First-principles data

| Crystal | Symmetry | Case | Theory | Remark | Result | expt. |
|---|---|---|---|---|---|---|
| UH2O4 | Cmce | Nb substituting for U, 1 in 8 | GGA-PBEsol | - | total spin moment ms of the cell 0.927 Bohr magnetons; maximum local spin moment 0.108 Bohr magnetons | - |
| NbTaSr3O8 | R3m | - | GGA-PBEsol | - | V/N 15.5 A^3/atom | - |
| Sn2GeSe3 | P3m1 | - | PET-OMAD-S (machine-learned potential) | - | Hill shear modulus 13.41 GPa; Hill-averaged Young's modulus 36.43 GPa; stiffness matrix element C11 83.22 GPa; stiffness matrix element C12 24.98 GPa; stiffness matrix element C13 35.42 GPa; stiffness matrix element C33 43.32 GPa | - |
| In5Ga3P3As5 | Pmm2 | neutral As vacancy (site 4 of 4), 32-atom cell, from the pure elements | DFT-LDA | doubtful: it includes the strain energy of another functional's geometry | defect formation enthalpy ΔHf 2.78 eV | - |
| AuPd2(0 0 1) surface | C2/c | 6.9 Å thin film | DFT-LDA | - | WF 5.85 eV | - |
| VZnAgO4 | - | (100) slab, thickness ≈ 8 Å | HSE | - | ionization potential 7.87 eV | - |
| InAg3Ba(1 0 0) surface | I4mm | 7.5 Å thin film | r²SCAN | - | mean nearest-neighbor separation 2.879 Å; vertical distance between the film's topmost and bottommost nuclei 5.359 Å; shortest interatomic distance 2.706 Å | - |
| MnIn4CuSe8 | R3m | - | PBEsol+DMFT | - | largest persistent d-electron local moment in the paramagnet 4.001 Bohr magnetons; largest instantaneous d-shell magnetic moment 4.112 Bohr magnetons | - |
| InGaTe3 | P1 | neutral Te vacancy (next to 2 Ga and 1 In), 30-atom cell | GGA-PBEsol | - | calculated widest band gap in the vicinity of the Fermi level 0.504 eV; calculated energy separation between the highest filled and lowest empty states 0.504 eV | - |
| Y4NbN5 | I4 | (110) surface, 5.3 Å film | DFT-LDA | - | DOS within ~0.2 eV of EF 0.627 states/eV per atom | - |
| PbSe3 | Pnma | neutral Se vacancy (V(Se)) (2-fold site), 32-atom supercell, Pb-rich conditions | PET-OMAD-S (machine-learned potential) | - | defect formation enthalpy ΔHf 0.38 eV | - |
| ordered Sn0.5Ge0.5O | P4/nmm | In substitutional on Sn (In(Sn)), site fraction 1/8 | HSE | - | calculated widest band gap in the vicinity of the Fermi level 0.373 eV; calculated energy separation between the highest filled and lowest empty states 0.238 eV; total spin moment ms of the cell 1 Bohr magnetons; maximum local spin moment 0.133 Bohr magnetons | - |
| ZrTiSe4 | P2/m | Ta substituting for Zr, 1 in 4 | vdW-DF2 | - | DOS within ~0.4 eV of EF 0.534 states/eV per atom | - |
| AgCo3 | P-6m2 | - | GGA-PBEsol | - | lowest optical phonon frequency at Γ (imaginary shown as negative) 68.54 cm^-1 | - |
| Al3Pt4ScLa2 | P-4m2 | neutral Pt vacancy (V(Pt)) (site 1 of 3), periodic cell with 30 atoms | HSEsol | - | DOS within ~0.4 eV of EF 0.534 states/eV per atom | - |
| AlCu2Hf | P63/mmc | neutral Cu self-interstitial (Cu(i)), periodic cell with 32 atoms | r²SCAN+D3(BJ)-ATM | - | DOS within ~0.4 eV of EF 0.315 states/eV per atom | - |
| Ag2CaS2(10-11) surface | P-3m1 | 9.5 Å thin film | r²SCAN | - | electron affinity 3.39 eV | - |
| ordered InP0.5Sb0.5(1 0 0) surface | C2 | 17.5 Å thin film | vdW-DF3-opt2 | - | calculated Eg (direct) 0.448 eV | - |
| Tb2O2Te(1 0 1) surface | I4/mmm | 3.7 Å thin film | GGA-PBEsol | - | ionization potential 3.14 eV | - |
| AlFe | Imma | - | rMS-RPBEl | - | DOS within ~0.2 eV of EF 0.708 states/eV per atom; average electron speed at the Fermi level 3.156 10⁵ m/s; spin polarization near the Fermi level -55.07 %; maximum local spin moment 2.170 Bohr magnetons | AlFe (Pm-3m): ordered moment = 0 μB (for Fe) |
| YWN2 | Pnma | (001) surface, 10.4 Å film | MACE-MPA-0 (machine-learned potential) | - | E_surf 1.83 J m⁻² | - |
| CuAgCs2Br6(1 0 0) surface | I4/mmm | 14.8 Å thin film | HISS+SOC | - | ionization potential 7.10 eV | - |
| IrMoTaTi(1 1 0) surface | F-43m | 4.4 Å thin film | BEEF-vdW | - | WF 4.53 eV | - |
| Sn2ZnAg6(1 1 0) surface | Immm | 8.5 Å thin film | HSE | - | calculated band gap 0.00 eV | - |
| Ti2Ta2Co | I4/mmm | neutral Ti-on-Ta antisite, 25-atom cell | r²SCAN | doubtful | total spin moment ms of the cell 0.838 Bohr magnetons | - |
| W3MoO8 | Cm | neutral W vacancy (site 1 of 3), 36-atom cell, from the pure elements | HSE | doubtful: it includes the strain energy of another functional's geometry | defect formation enthalpy ΔHf 0.17 eV | - |
| IrTiSc | P31m | W substitutional on Ti (W(Ti)), site fraction 1/9 | HSE | - | substitution energy 1.13 eV | - |
| Ta3W2Mo3 | R-3m | Nb substituting for Ta, 1 in 12 | r²SCAN+rVV10+SOC | - | DOS within ~0.4 eV of EF 0.524 states/eV per atom | - |
| NiRh2Ge(1 1 0) surface | Fm-3m | 6.2 Å thin film | SOGGA | - | WF 4.86 eV | - |
| Ba2HgAsBi(1 0 0) surface | Cmc21 | 7.2 Å thin film | HSE | - | calculated Eg (direct) 1.156 eV | - |
| α-USi2 | - | - | HSEsol | - | DOS within ~0.2 eV of EF 0.666 states/eV per atom | - |
| ordered In0.4Ga0.6Sb | I-4m2 | - | r²SCAN | - | lattice constant a 4.455 Å; c-axis lattice parameter 31.56 Å | - |